Computed values

At the AM05 level, ordered Mg₀.₈Cd₀.₂Se (space group R3m) shows a conduction-band effective mass of 0.17 m₀.
At the PBE+SOC level, B1 lanthanum arsenide(001) (6.2 Å thick film) shows a density of states within about 0.2 eV of the Fermi energy of 0.054 states/eV per atom.
At the RPBE+D3 level, the (110) surface of magnesium oxide (MgO) (13.4 Å thick film) shows a VBM depth below vacuum of 4.50 eV. Experimentally, MgO (Fm-3m) has an ionisation energy of 6.7 eV (MIES).
According to GGA-PBEsol, InAlO₃ (space group P6₃/mmc) has a calculated energy gap of 2.30 eV.
According to revTPSS, Cl_S in cadmium sulfide (CdS) (space group I-4m2) (-0.5% (001) epitaxial strain, dopant fraction 1/16) (remark: doubtful: it includes the strain energy of another functional's geometry) has a substitutional energy of 0.50 eV.
According to r2SCAN meta-GGA, HfZrN2 (space group Pm) has an a-axis lattice constant of 5.585 Å, a cell parameter along the b axis of 3.216 Å, a unit-cell edge length c of 7.906 Å and an interaxial angle β in the conventional cell of 90.07 °.
According to GGA-PBE, AuBi₂(111) (space group Fm-3m) (16.4 Å thick film) has an E_vac − EF of 4.07 eV.
At the GGA-PBE level, NbW₂Si₆(001) (space group C2/m) (4.5 Å thick film) (remark: doubtful) shows a density of states within about 0.2 eV of the Fermi energy of 0.317 states/eV per atom.
According to GGA-PBE, V_Ga× (site 1 of 2) in ordered Ga₀.₄Al₀.₆P₀.₈As₀.₂ (space group Cm) (vs. pure elements, 30 atoms/cell) (remark: doubtful: it includes the strain energy of another functional's geometry) has a formation energy of 4.43 eV.
According to GGA-PBE, Rb4PdPtC4 (space group C2/m) (remark: doubtful) has a conduction-band effective mass of 0.37 m₀.
According to GGA-PBEsol, β-potassium bismuth sulfide(11-20) (6.1 Å thick film) has an electron affinity of 3.43 eV.
According to LAK, Pb₃Se₂Te(100) (space group Immm) (4.5 Å thick film) (remark: doubtful: it includes the strain energy of another functional's geometry) has a specific surface energy of 0.19 J/m^2.
According to GGA-PBEsol, the (11-20) surface of ZrTiNbN3 (space group P3m1) (6.2 Å film) has a density of states within about 0.2 eV of the Fermi energy of 0.524 states/eV per atom.
According to r2SCAN meta-GGA, B2NAs (space group C2/m) has a density of states within about 0.4 eV of the Fermi energy of 0.130 states/eV per atom.
At the PBE+rVV10L level, RhLiPb₄ (space group I422) shows a density of states within about 0.4 eV of the Fermi energy of 0.474 states/eV per atom.
According to GGA-PBEsol, fluorite-type PtSn₂ has an a-axis lattice constant of 6.457 Å. Experimentally, it has a = 6.42 Å (fluorite, 298 K).
According to PET-OMat-S (machine-learned potential), TiCo₅ (space group R32) has an isotropic shear modulus μ (Hill approximation) of 71.03 GPa, a Hill-averaged Young's modulus of 187.1 GPa, a highest zone-center phonon frequency of the computed cell of 270.7 1/cm, an alloy formation energy referenced to the P63/mmc phases of titanium and cobalt of -111.1 meV atom⁻¹, a Poisson's ratio νH in the Hill approximation of 0.317 and a longitudinal sound speed in the polycrystalline material of 5.648 km/s.
According to GGA-PBEsol, a neutral Cl vacancy (21-fold site) in Ba2BiSbO4Cl2 (space group Amm2) (30-atom cell) has a net spin magnetic moment per cell of 1.001 Bohr magnetons and a maximum local spin moment of 0.039 Bohr magnetons.
At the RPBE level, a (010) slab of TiRe (parent-cubic {110} orientation, thickness of about 9 Å, with replacement of the outermost titanium by aluminum) shows a density of states within about 0.2 eV of the Fermi energy of 0.787 states/eV per atom.
According to r2SCAN meta-GGA, a neutral Cd vacancy in CdPtF6 (space group R-3) (32-atom cell) has a net spin magnetic moment per cell of 2 Bohr magnetons and a maximum local spin moment of 0.240 Bohr magnetons.
According to GGA-PBEsol, Al2In2P3As (space group Amm2) has a ΔH_mix relative to In₄P₃As (Amm2) and Al₄P₃As (Amm2) of 10.22 meV atom⁻¹.
According to GGA-PBEsol, Sr₁₁In₃Al₄ (space group Fm-3m) has an a-axis lattice constant of 17.31 Å.
According to PBE+D3(BJ), ZrSeTe (space group P3m1) has a volume per atom of 26.2 Å³/atom.
At the r2SCAN meta-GGA level, Nb_W in ordered Hf₀.₅Ti₀.₅W₂ (space group F-43m) (6.25% Nb doping) shows a density of states within about 0.4 eV of the Fermi energy of 0.464 states/eV per atom.
At the PET-OMat-S (machine-learned potential) level, a 2D slab of ordered Sn₀.₂₅Ge₀.₇₅C shows an average in-plane Young's modulus Y2D of 128.7 N/m.
At the DFT-LDA level, ordered Sn₀.₅Ge₀.₅Se₀.₅Te₀.₅ (space group R3m) shows a calculated minimum vertical band gap of 0.294 eV.
According to optB88-vdW, ordered Mg₀.₅Zn₀.₅Te₀.₂₅Se₀.₇₅ (space group R3m) (remark: doubtful: it includes the strain energy of another functional's geometry) has a ΔHf of -0.88 eV/atom.
At the GFN1-xTB (tight binding) level, Si₃C (space group P-4m2) (at a (001) biaxial strain of +1.2%) shows a density of states within about 0.4 eV of the Fermi energy of 0.192 states/eV per atom.
At the PBE+D3(BJ) level, a 2D slab of PdTa₂S₂Se₄ (space group Cm) (2 monolayers) shows a ⟨dNN⟩ of 2.476 Å, a thickness excluding van der Waals radii of 9.708 Å and a mean layer spacing of 5.977 Å.
At the GFN1-xTB (tight binding) level, 3C-SiC (space group F-43m) shows a volume per atom of 11.3 Å³/atom. As measured, SiC (F-43m) has a volume of 10.35 Å³/atom (diffraction).
According to HSE06@PBE, potassium chloride (KCl) (space group Pm-3m) has a calculated energy gap of 6.86 eV. In experiments on KCl (NaCl type, Fm-3m), the band gap is 8.5 eV.
At the GGA-PBE level, a (111) slab of Ni₃Fe (around 8 angstroms thick, outermost nickel swapped out for palladium) shows a net magnetic moment μ of 1.07 μB/atom.